Calculated properties

TbCu3Te3 (Pnnm) | an optimally tuned hybrid (remark: 4f levels left out) | calculated band gap 1.05 eV
Sr$_{7}$Mn$_{4}$FeSb$_{4}$O$_{24}$ (P1) | hybrid DFT (HSE06) | density 5.91 g/cm^3 | energy relative to competing phases 51 meV atom⁻¹
AuIn31Te16Se32 (Cm) | r²SCAN+rVV10 | E$_{form}$ -0.54 eV per atom
(011) NiAl$_{3}$ surface (Pnma) | DFT (r2SCAN) (remark: on (011), O next to Al, H to Al and Ni) | energy barrier for H$_{2}$O dissociation from the molecularly adsorbed state (r²SCAN) 0.38 eV | r2SCAN transition-state energy for H$_{2}$O dissociation -0.337 eV
(301) HfZr$_{4}$O surface (C2/c) | r²SCAN+rVV10 | surface formation energy 2.11 J m-2
Fe$_{8}$Ir (R$\bar{3}$), elements: metals | DFT (r2SCAN) | ΔE for the lowest-energy site swap of two unlike atoms 0.03 eV
(11$\bar{2}$1) BaAg$_{5}$ surface (P6/mmm) | DFT (r2SCAN) | surface formation energy 0.69 J m-2
(011) Pt$_{4}$Te$_{3}$I$_{4}$ surface (P$\bar{1}$) | HSE06, as a correction to r²SCAN+rVV10 | HSE06 ionization potential of the most stable surface 5.66 eV | depth of the HSE06 conduction band minimum below the vacuum level 4.56 eV
NdScSb (I4/mmm), (001) surface | DFT (r2SCAN) | work function Φ 2.44 eV
(100) In$_{4}$GeS$_{3}$ surface (I4/mmm) | DFT (r2SCAN) | work function Φ 4.22 eV
HfZr$_{3}$N$_{4}$ (R$\bar{3}$m) | DFT (r2SCAN) | net magnetization 0.00 μ_B/atom
KAg$_{23}$S$_{8}$F$_{8}$ (P1) | evGW0 | calculated band gap 1.32 eV
pyrite-type FeTe$_{2}$ | DFT (PBEsol) | density 8.76 g/cm^3 | energy relative to competing phases 35 meV atom⁻¹ | total DOS at the Fermi energy 0.17 per eV per atom [expt.: FeTe2 (frohbergite, Pnnm): density 8.067 g/cm³ (calculated from X-ray cell)]
Nb$_{3}$Mo$_{5}$ (P4/mmm) | DFT (r2SCAN) | volume per atom 16.4 Å^3/atom
YInSe3 (Pnma) | r²SCAN+rVV10 | shear modulus 33 GPa | Young's modulus of elasticity 84 GPa
(110) Fe$_{4}$Ni$_{5}$ surface (P4/mmm) | DFT (r2SCAN) | surface formation energy 2.55 J m-2
Mg$_{3}$Ir$_{2}$In$_{2}$ (R$\bar{3}$m) | DFT (r2SCAN) | calculated band gap 0.00 eV
(010) Li$_{2}$In$_{2}$SiS$_{6}$ surface (Cc), atoms: as cut, against: water | band alignment (HSE06, as a correction to r²SCAN+rVV10) | energy difference E$_{C}$ − E(H⁺/H₂) at pH 7 (HSE06, vacuum scale) 0.36 eV | E(O₂/H₂O) − E$_{V}$ (HSE06, pH 7) 1.65 eV | limiting driving force for water splitting at pH 7 (HSE06) 0.36 eV
V3CAs (Cmcm) | r²SCAN+rVV10 | E$_{form}$ -0.62 eV per atom
HgIn2Se4 (I-4), (100) surface | r²SCAN+rVV10 | surface formation energy 0.53 J m-2
RbAu3Se2 (P-3m1), (0001) surface | DFT (r2SCAN) | E$_{vac}$ − E$_{VBM}$ 4.11 eV
Ca$_{2}$BiO$_{2}$(AsO$_{4}$) (Cmc2$_{1}$), pH: 7 | a Pourbaix diagram (r²SCAN, with tabulated energies of ions and oxides) | aqueous decomposition free energy ΔG$_{pbx}$ at 1.23 V and pH 7 0.13 eV per atom | fraction of atoms, not counting oxygen and hydrogen, that pass into solution or the gas phase at pH 7 and a potential of 1.23 V 50 % | PBR based on oxygen-containing solid products (pH 7, 1.23 V) 0.5
rock-salt TiN (Fm$\bar{3}$m) | r²SCANh | calculated band gap 0.00 eV [expt.: band gap 0 eV (rock-salt (B1), a metal, no gap)]
InGa$_{2}$N$_{3}$ (P6$_{3}$mc), spin-restricted | DFT (r2SCAN) | volume per atom 12.7 Å^3/atom
CsAlO$_{2}$ (Fd$\bar{3}$m) | r²SCAN+rVV10 | volume per atom 16.6 Å^3/atom [expt.: volume 16.60 Å³/atom (diffraction)]
Rb2Al2Sb2O7 (P-3m1) | DFT (r2SCAN) | net magnetization 0.00 μ_B/atom
K$_{2}$CaH$_{4}$ (I4/mmm) | an optimally tuned hybrid | calculated band gap 6.45 eV
(210) ZrNi$_{4}$Ge$_{2}$ surface (P4$_{2}$/mnm), spin-restricted | DFT (r2SCAN) | surface formation energy 1.91 J m-2
Y$_{5}$TiN$_{4}$ (C2/m) | DFT (r2SCAN) | density 5.39 g/cm^3 | energy relative to competing phases 195 meV atom⁻¹ | cohesion energy 5.84 eV per atom | total DOS at the Fermi energy 0.38 per eV per atom
Ni$_{2}$PtSi (I4/mcm) | DFT (r2SCAN) | compression modulus 231 GPa
(11$\bar{2}$3) TlAuO$_{2}$ surface (R$\bar{3}$m) | DFT (r2SCAN) | surface formation energy 0.71 J m-2
Mg$_{2}$TiIr$_{3}$ (Cmmm) | DFT (r2SCAN) | density 12.71 g/cm^3 | energy relative to competing phases -7 meV atom⁻¹ | cohesion energy 5.63 eV per atom | total DOS at the Fermi energy 0.27 per eV per atom